Crystal	Symmetry	System	Theory	Remark	Result	lab value
InGa3PAs3	P3m1	-	HSE06	-	calculated smallest direct gap 0.842 eV	-
Mg2MoN4W	P-6m2, no. 187	-	B3LYP	-	calculated smallest direct gap 2.698 eV	-
MoO8WZr	Cm, no. 8	under uniaxial strain of -0.75% in the [010] direction	HSE06	-	calculated smallest direct gap 4.215 eV	-
sulfur dioxide	Aea2, no. 41	under uniaxial strain of -2% in the [010] direction	HSE06+D3	-	calculated smallest direct gap 5.196 eV; hole mass (harmonic mean over directions) 1.982 m_e; energy relative to the unstrained cell 0.395 meV/atom; uniaxial stress, positive in tension -0.193 GPa	-
potassium tantalate	Pm-3m, no. 221	-	r²SCAN	-	calculated smallest direct gap 3.265 eV	smallest direct gap = 4.15 eV (295 K, spectroscopic ellipsometry)
ZnIn4P4Se	R3m	+0.8% biaxial strain in the (0001) plane	revTPSS	-	calculated smallest direct gap 0.643 eV	-
AgCNO	Cmcm, no. 63	under 6 GPa pressure	N12-SX	-	calculated smallest direct gap 2.768 eV	-
FNS	P-42_1c, no. 114	-	GW (G₀W₀@r²SCAN)	-	calculated smallest direct gap 6.235 eV; median energy of the optical transitions 11.93 eV	-
Pb2SeTe	P3m1, no. 156	-	GW (G₀W₀@r²SCAN)	-	calculated smallest direct gap 1.487 eV	PbSe0.5Te0.5 (alloy, Fm-3m): band gap = 0.3 eV (300 K, optical gap)
ZnTe	P6422	at 6 GPa	r²SCAN	-	calculated smallest direct gap 1.519 eV	ZnTe (F-43m) at ambient pressure: band gap = 2.26 eV (bulk)
cadmium bromide	-	sheet, uniaxial strain of +2% in the sheet plane, transverse to the shortest primitive vector, no Poisson relaxation	GLLB-SC	-	calculated smallest direct gap 5.455 eV	-
BaBi4CaMg4	Cmme, no. 67	-	HSEsol	-	calculated smallest direct gap 0.521 eV	-
CaO9Sn3Sr2	Pm, no. 6	in the Sr2CaTi3O9 lattice	HSE06	-	calculated smallest direct gap 4.969 eV	-
Cd2Zn3Se3Te2	R3m	-	r²SCANh	-	calculated smallest direct gap 0.914 eV	-
BaH6MgSr	P3m1, no. 156	-	HSEsol	-	calculated smallest direct gap 3.826 eV	-
O4SiSn	P312, no. 149	(0001) in-plane biaxial strain of +3%	PBEsol0	-	calculated smallest direct gap 4.514 eV	-
C26H28N4O2	P2_1/c, no. 14	-	HSE06+D3(BJ)	doubtful: the cell isn't fully relaxed	calculated smallest direct gap 2.822 eV	-
CaCd2P2	P-3m1, no. 164	-	GW (G₀W₀@PBE)	-	calculated smallest direct gap 1.528 eV	band gap = 1.58 eV (powder, photoluminescence)
Br4Cl2Ge3	P-3m1, no. 164	(0001) in-plane biaxial strain of +3.6%	HSE06	-	calculated smallest direct gap 3.140 eV	-
O49Zr27	P3m1, no. 156	(11-20) in-plane biaxial strain of -0.8%	r²SCAN+SOC	-	calculated smallest direct gap 0.534 eV	-
BaSb2Nb2O9	I4/mmm	-	vdW-DF	-	calculated smallest direct gap 1.790 eV	-
Si4H8N2S2	C2/c	-	HSE06	-	calculated smallest direct gap 4.824 eV	-
MgPb3SnTe5	R3m, no. 160	-	N12-SX	-	calculated smallest direct gap 1.012 eV	-
Cs6OSe2	P-3m1, no. 164	under 1.5 GPa pressure	HSE06	-	calculated smallest direct gap 3.167 eV; hole mass (harmonic mean over directions) 1.105 m_e	-
NbO5V	P4/nmm, no. 129	-	HSE06	-	calculated smallest direct gap 3.048 eV	-
F9GaSc2	P-3m1, no. 164	under uniaxial strain of -2.4% in the [0001] direction	GGA-PBEsol	-	calculated smallest direct gap 6.561 eV	-
CdHg3Mg4S2Se6	Cm	-1% uniaxial strain along [010]	HSE06	-	calculated smallest direct gap 1.195 eV; energy relative to the unstrained cell 0.417 meV/atom; uniaxial stress, positive in tension -0.483 GPa	-
BeCd3S2Te2	Pm, no. 6	(001) in-plane biaxial strain of -0.75%	GGA-PBEsol	-	calculated smallest direct gap 0.339 eV	-
C2H4N2S2	P2_1/c, no. 14	under 4 GPa pressure	evGW@r²SCAN	-	calculated smallest direct gap 4.306 eV	-
Pb4CdS4Te	I4/m	-0.5% uniaxial strain along [100]	HSE06	-	calculated smallest direct gap 1.501 eV; energy relative to the unstrained cell 0.160 meV/atom; uniaxial stress, positive in tension -0.348 GPa	-
F3K3O3Te	R3, no. 146	-	r²SCAN0	-	calculated smallest direct gap 5.815 eV	-
Cd3S2Te	Cm, no. 8	(001) in-plane biaxial strain of +1.5%	HSE06	-	calculated smallest direct gap 1.397 eV; hole mass (harmonic mean over directions) 0.334 m_e; energy relative to the unstrained cell 3.118 meV/atom; mean in-plane stress, positive in tension 1.309 GPa	-